[r2SCAN+U] MnVO3 (P-1, #2): calculated band gap = 1.3 eV
[HSE] RaSr3Zr4O12 (I4mm): calculated band gap = 4.8 eV
[HSE] Bi2TeSe2 (R3m, #160): calculated band gap = 0.8 eV; vs experiment: Bi2TeSe2 (alloy, R-3m): band gap 0.25 eV (ARPES at 10-80 K)
[HSE] calcite-type GaBO3: calculated band gap = 6.2 eV
[r²SCAN] Fe2CoPt4Cu (P4mm, #99): calculated band gap = 0.0 eV
[HSE] Lu12Y11MoO26(O2)11 (Cm, #8): calculated band gap = 2.3 eV
[HSE] Y2TiO5 (Cmc21): calculated band gap = 5.1 eV
[G0W0 with spin-orbit coupling] β-TaON: calculated band gap = 3.0 eV; vs experiment: band gap 2.5 eV